First-principles data

rev-vdW-DF2 gives rhombohedral Sc₄PtCu₂Ga in R-3m (remark: doubtful: it includes the strain energy of another functional's geometry) an energy of formation of -0.69 eV per atom. In experiments on Ba2UZnO6 (Fm-3m), a = 8.397 Å (experimental value quoted from Galasso). PBEsol predicts that Ba2UZnO6 in Fm-3m has a lattice constant a of 8.347 Å.